We ran MN15 on Fe substituting for Te in TeO2 (C2/c) (1 in 8) and found that its computed largest spacing between adjacent energy levels near the Fermi level is 3.178 eV, its computed HOMO-LUMO gap is 3.178 eV, its M_tot per cell is 4 μ_B and its largest local magnetic moment (spin contribution) is 3.543 μ_B. In experiments on undoped TeO2 (amorphous), the optical gap is 3.79 eV (bulk glass).
When Sb substituting for Hg in LiHg2TlS4 (I-42m) (1 in 8) is calculated with r2SCAN meta-GGA, the computed largest spacing between adjacent energy levels near the Fermi level is 0.415 eV and the computed HOMO-LUMO gap is 0.000 eV.
When a strontium-on-cadmium substitution in stannite Cu₂CdSnS₄ (#121) (1 out of 4) is calculated with HSE06 hybrid DFT (remark: doubtful), the computed largest spacing between adjacent energy levels near the Fermi level is 1.079 eV. When undoped Cu2CdSnS4 (tetragonal, I-42m) is measured, the band gap is 1.4 eV.
We ran HSE06+D3(BJ) on B substituting for Se (site 1 of 2) in GaSe (P-6m2) (1 in 16) and found that its computed largest spacing between adjacent energy levels near the Fermi level is 1.053 eV, its computed HOMO-LUMO gap is 0.000 eV and its largest local magnetic moment (spin contribution) is 0.054 μ_B. When undoped GaSe (layered bulk, P-6m2) is measured, the band gap is 2.1 eV (photoluminescence).
We ran HSE06 hybrid DFT on sodium cadmium tin oxide (Na₂CdSnO₄) (#10) and found that its computed largest spacing between adjacent energy levels near the Fermi level is 2.807 eV and its computed HOMO-LUMO gap is 2.807 eV.
We ran DFT-LDA on an indium-on-tin substitution in magnesium copper tin selenide (MgCu₂SnSe₄) (#121) (1 out of 4) (remark: doubtful) and found that its computed largest spacing between adjacent energy levels near the Fermi level is 0.364 eV.
We ran HSE06 hybrid DFT on Mn substituting for Li (12-fold site) in Li8PtO6 (R-3) (12.5% Mn) and found that its computed largest spacing between adjacent energy levels near the Fermi level is 3.373 eV, its computed HOMO-LUMO gap is 3.373 eV, its M_tot per cell is 4 μ_B and its largest local magnetic moment (spin contribution) is 3.372 μ_B.
When ZrSn₃S₅Se₃ (#156) is calculated with HSE06+D3, the computed largest spacing between adjacent energy levels near the Fermi level is 1.540 eV and the computed HOMO-LUMO gap is 1.540 eV.
We ran r²SCAN+D4 on I substituting for Cl in Cs4HClBr2 (P2/m) (1 in 4) and found that its computed largest spacing between adjacent energy levels near the Fermi level is 3.635 eV and its computed HOMO-LUMO gap is 3.635 eV.
When the neutral palladium vacancy (4-fold site) in palladium zinc oxide (Pd₃ZnO₆) (#65) (40-atom supercell) is calculated with SOGGA11, the computed largest spacing between adjacent energy levels near the Fermi level is 0.342 eV and the computed HOMO-LUMO gap is 0.000 eV.
We ran DD-r²SCANH+SOC on an antimony-on-phosphorus substitution in Al₇PAs₆ (#8) (1 out of 5) and found that its computed largest spacing between adjacent energy levels near the Fermi level is 2.263 eV and its computed HOMO-LUMO gap is 2.263 eV.
When a sulfur-on-tellurium substitution (site 1 of 2) in ordered BeSe₀.₂₅Te₀.₇₅ (#115) (1 out of 24) is calculated with TPSSh, the computed largest spacing between adjacent energy levels near the Fermi level is 2.537 eV and the computed HOMO-LUMO gap is 2.537 eV.